First-principles data

compound & space group & system & theory & average volume per atom [Å3/atom] & expt. \\
\hline
AlGaCu$_2$O$_4$ & No. 58 & (001) in-plane biaxial strain of -1.5% & CHGNet 0.3.0 (machine-learned potential) & 11 & - \\
Ga$_2$Al$_2$P$_3$As & No. 6 & -1.6% uniaxial deformation along [100] & DFT-PBEsol & 21 & - \\
PtLu$_2$Li & No. 225 & +1.6% uniaxial deformation along [001] & DFT-PBEsol & 20 & - \\
AlGa$_2$As$_3$ & No. 156 & - & DFT-r2SCAN & 23 & - \\
SnGaIn$_{10}$ & No. 5 & (001) in-plane biaxial strain of -1.2% & MACE-MPA-0 (machine-learned potential) & 27 & - \\
CSi$_9$ & No. 119 & - & DFT-PBEsol & 18 & - \\
Al$_3$In$_3$P$_4$As$_2$ & No. 8 & (010) in-plane biaxial strain of +0.8% & PET-OMat-S+D3(BJ) (machine-learned potential) & 24 & - \\
ordered Ge$_{0.3}$Si$_{0.7}$ & No. 8 & +1.2% uniaxial deformation along [100] & GFN1-xTB (tight binding) & 23 & - \\
Ba2ScSbO6 & P4/mmm & - & SevenNet-l3i5 (machine-learned potential) & 14 & - \\
Ni$_3$PdGe$_2$Si$_2$ & No. 6 & (100) in-plane biaxial strain of +1.6% & DFT (LDA) & 13 & - \\
ordered Sn$_{0.5}$Si$_{0.5}$O$_2$ & No. 12 & - & DFT-PBEsol & 19 & - \\
SiO$_2$ & No. 180 & (10$\bar{1}$0) in-plane biaxial strain of +0.8% & DFT-PBE & 14 & unstrained SiO2 (P6222): volume = 13.23 Å³/atom (diffraction) \\
Au$_2$Sr$_3$ & No. 148 & - & DFT-PBEsol & 32 & volume = 32.59 Å³/atom (diffraction) \\
Cd2HfSnO6 & P4/mmm & - & MACE-MPA-0 (machine-learned potential) & 13 & - \\
Sn$_2$Cu$_2$Gd & No. 129 & - & PBE+U & 21 & - \\
ThPd2Si2 & I4/mmm & - & DFT-PBEsol & 17 & - \\